Calculated properties

Calculations on SnGeTe2 (R3m) with HSE06 hybrid DFT yield a calculated band-gap energy of 0.28 eV.
With r2SCAN meta-GGA, we obtain for KCuPdS5 (P2_1/m, monoclinic) a calculated band-gap energy of 1.26 eV.
With HSE06 hybrid DFT, we obtain for Mn5Sb(PO4)6 (P1, triclinic) a calculated band-gap energy of 2.63 eV.
Calculations on Ag5IO6 (R-3c, rhombohedral) with HSE06 hybrid DFT yield a calculated band-gap energy of 1.10 eV. In experiments on Ag5IO6 (R-3c), the band gap is 1.4 eV (optical).
With r2SCAN meta-GGA, we obtain for CaZr2Zn6 (P6/mmm) a calculated band-gap energy of 0.00 eV.
With HSE06 hybrid DFT, we obtain for CaZn2WN4 (Pmn21) a calculated band-gap energy of 3.47 eV.
With HSE06 hybrid DFT, we obtain for YPSe3S (P-1) a calculated band-gap energy of 2.17 eV.
With HSE06 hybrid DFT, we obtain for Sr3AlAs3 (Pnma, orthorhombic) a calculated band-gap energy of 1.20 eV.
Calculations on C20H24CdCl2N8 (P-1, triclinic) with HSE06 hybrid DFT yield a calculated band-gap energy of 3.77 eV.
Calculations on Cu3Te2S (Cmcm) with HSE06 hybrid DFT yield a calculated band-gap energy of 0.00 eV.
With HSE06 hybrid DFT, we obtain for V3OF7 (C222_1, orthorhombic) a calculated band-gap energy of 2.70 eV.
Calculations on Na2FeF5 (C2/c, monoclinic) with HSE06 hybrid DFT yield a calculated band-gap energy of 4.98 eV.
With HSE06 hybrid DFT, we obtain for Pu3B2N4 (Immm, orthorhombic) a calculated band-gap energy of 0.00 eV.
Calculations on SrP3 (C2/m, monoclinic) with HSE06 hybrid DFT yield a calculated band-gap energy of 0.96 eV.
Calculations on YF3 (P6_3/mmc, hexagonal) with HSE06 hybrid DFT yield a calculated band-gap energy of 9.79 eV.
With HSE06 hybrid DFT, we obtain for InSb2Se (Cm, monoclinic) a calculated band-gap energy of 0.00 eV.
Calculations on AcZnSbO5 (C2/c, monoclinic) with r2SCAN meta-GGA yield a calculated band-gap energy of 2.94 eV.
With HSE06 hybrid DFT, we obtain for U2H2IBr3 (P3m1, trigonal) a calculated band-gap energy of 2.24 eV.
With HSE06 hybrid DFT, we obtain for Pb3I4Br2 (R-3m, rhombohedral) a calculated band-gap energy of 2.90 eV.
Calculations on CuFe2InSe4 (I-42m, tetragonal) with HSE06 hybrid DFT yield a calculated band-gap energy of 1.68 eV.
With HSE06 hybrid DFT, we obtain for C12H12Dy2N2O16 (P-1, triclinic) (remark: 4f levels left out) a calculated band-gap energy of 4.87 eV.
Calculations on Fr2CuF6 (I4/mmm, tetragonal) with r2SCAN meta-GGA yield a calculated band-gap energy of 0.35 eV.
Calculations on CsAsBrF3 (P-1, triclinic) with HSE06 hybrid DFT yield a calculated band-gap energy of 5.29 eV.
With HSE06 hybrid DFT, we obtain for Ag2MoO2F4 (C2/m, monoclinic) a calculated band-gap energy of 2.29 eV.
With r2SCAN meta-GGA, we obtain for Sr2Ca4La (P3m1, trigonal) a calculated band-gap energy of 0.00 eV.
With r2SCAN meta-GGA, we obtain for ScRu2Al (Imm2, orthorhombic) a calculated band-gap energy of 0.00 eV.
Calculations on Sr4Bi2Sb (I-42d, tetragonal) with HSE06 hybrid DFT yield a calculated band-gap energy of 0.00 eV.
With HSE06 hybrid DFT, we obtain for LiPtH2F8 (P-1, triclinic) a calculated band-gap energy of 1.85 eV.
Calculations on CaAg2PuCl8 (P2/m, monoclinic) with r²SCAN+rVV10 yield a calculated band-gap energy of 0.43 eV.
Calculations on PbInNpCl6 (P-31c) with HSE06 hybrid DFT yield a calculated band-gap energy of 3.44 eV.
With HSE06 hybrid DFT, we obtain for NaYS2 (R-3m, rhombohedral) a calculated band-gap energy of 3.27 eV. In the lab, NaYS2 (R-3m) shows a band gap of 4.01 eV (doped, band edge in photoluminescence excitation).
Calculations on Zr2ON2 (P1, triclinic) with HSE06 hybrid DFT yield a calculated band-gap energy of 2.74 eV.